PBEsol run on Au4SrP2 in R-3m finished: average volume per atom = 19 Å3/atom
PBEsol run on double perovskite Sr₂VMoO₆ (remark: not the ground state; doubtful; without LO-TO splitting) finished: top zone-centre optical mode = 753 cm-1
r2SCAN+rVV10 run on beta-HfNCl, +1.5% biaxial strain parallel to (0001) finished: calculated smallest direct gap = 2.739 eV [lab value: unstrained HfNCl (R-3m): smallest direct gap = 4.0 eV (powder, optical spectroscopy)]
r2SCAN run on Sn₂C₃Si₃ in P3m1 (remark: doubtful: it includes the strain energy of another functional's geometry) finished: ΔE_f = 0.5 eV/atom
PBEsol run on BaSrHfSnO₆ in F4̄3m finished: average volume per atom = 14 Å3/atom
PBE run on ZrTi₂Mo₂N₅ (zirconium titanium molybdenum nitride) in C2/m finished: density of states N(E) averaged over approximately E_F ± 0.2 eV = 0.467 states/eV per atom
GLLB-SC run on WMoS2Se2 in P-6m2 finished: calculated smallest direct gap = 0.751 eV [lab value: WMoS2Se2 (alloy, P63/mmc): optical gap = 1.74 eV (nanostructure, UV-Vis absorbance)]
PBEsol run on CdSnS2 in Pmm2, on the lattice of PbSnS2 finished: wavenumber of the lowest-lying optical phonon at the Brillouin zone centre (negative if imaginary) = -72.79 cm-1
PBEsol run on Rb₂ScAgCl₆ (rubidium scandium silver chloride) in P4/mmm, uniaxial strain ε = +1% along [110] (remark: doubtful) finished: electron band mass = 3.57 m0
r2SCAN run on GaAl₂BN₄ in P3m1 finished: calculated E_gap = 4.0 eV
r2SCAN run on Ga2PSb in P3m1 finished: unit-cell parameter a = 4.081 Å, c-axis lattice parameter = 6.764 Å, mass per unit volume = 4.974 g cm⁻³, avg. NN distance r_NN = 2.442 Å
PBE run on ordered Sn₀.₅Ge₀.₅ in F4̄3m finished: G_VRH = 29.11 GPa, Young's modulus E in the Hill approximation = 71.54 GPa, elastic stiffness constant C11 = 72.14 GPa, elastic stiffness constant C12 = 29.81 GPa, elastic stiffness constant C44 = 36.05 GPa
PET-OMat-S (machine-learned potential) run on Pb2TiSnO6 in P4/mmm, at 2.5 GPa finished: average volume per atom = 13 Å3/atom
PBE run on WS2, sheet, +1.5% uniaxial strain along a shortest lattice vector finished: density of states N(E) averaged over approximately E_F ± 0.2 eV = 0.299 states/eV per atom, E_strained − E_unstrained = 1.930 meV per atom, 2D uniaxial stress σ (positive in tension) = 1.460 N/m
PBE run on AlB2-type YB2 in P6/mmm (remark: without LO-TO splitting) finished: top zone-centre optical mode = 597 cm-1
PBE run on AlHf₂TaO₈ (aluminum hafnium tantalum oxide) in I4̄ finished: electron band mass = 1.31 m0
PBE+U run on SrSmNiO₄ (strontium samarium nickel oxide) in Cmcm finished: average volume per atom = 13 Å3/atom
PBEsol run on LaCo2GeSi in I4mm, -2.25% biaxial strain in the (110) plane finished: density of states N(E) averaged over approximately E_F ± 0.2 eV = 0.898 states/eV per atom, E_strained − E_unstrained = 12.70 meV per atom, mean biaxial stress (tension positive) = -5.238 GPa
rVV10 run on SnCdSeTe in R3m finished: density of states N(E) averaged over approximately E_F ± 0.2 eV = 0.147 states/eV per atom, average v_F = 4.578 10⁵ m/s
MACE-MPA-0 (machine-learned potential) run on Sc₂Ti₂O₇ (scandium titanium oxide) in C2/m, uniaxial strain ε = +1.5% along [100] finished: average volume per atom = 14 Å3/atom
PET-OMat-S (machine-learned potential) run on Ta-W-Ru compound Ta₂WRu in P4/mmm, uniaxial strain ε = +1.5% along [110] (remark: without LO-TO splitting) finished: top zone-centre optical mode = 206 cm-1
PET-OMat-S (machine-learned potential) run on Ga₄Al₄N₇As in Pm, uniaxial strain ε = -1.6% along [100] finished: E_strained − E_unstrained = 2.432 meV per atom, uniaxial stress (+ tensile, − compressive) = -3.920 GPa
r2SCAN run on ordered AlP₀.₂₅As₀.₇₅ in Cm, with the lattice vectors of Ga₄PAs₃ (remark: doubtful) finished: electron band mass = 0.32 m0
LDA run on CdO (cadmium oxide) in P4₂/mnm finished: compression modulus = 100 GPa [lab value: CdO (Fm-3m): bulk modulus = 140 GPa]
PBEsol run on Mg₄HfSnO₈ (magnesium hafnium tin oxide) in P2/m finished: average volume per atom = 11 Å3/atom
optB88-vdW run on costibite CoSbS in Pmn2₁ finished: density of states N(E) averaged over approximately E_F ± 0.2 eV = 0.181 states/eV per atom
PBEsol run on In₃ScO₆ (indium scandium oxide) in R3 finished: average volume per atom = 12 Å3/atom
PBE0@PBE run on SnGe₂Se₃ in C2/m, P = 6 GPa (remark: doubtful: the gap is so narrow that the bands may be crossed or inverted) finished: calculated E_gap = 0.1 eV
rSCAN run on BaLa₂FeO₆ (barium lanthanum iron oxide) in R3̄ (remark: doubtful: it includes the strain energy of another functional's geometry) finished: ΔE_f = -2.7 eV/atom
LDA run on La₂FeAlO₆ (lanthanum iron aluminum oxide) in Fm3̄m finished: total magnetic moment per atom = 0.1 μ_B/atom
SevenNet-0 (machine-learned potential) run on HfTiSi2 in Pmn21, -1% uniaxial strain along [100] finished: average volume per atom = 16 Å3/atom
PBE run on Sb4Ga4P5As3 in Cm finished: avg. NN distance at the Sb site (4 neighbors) = 2.763 Å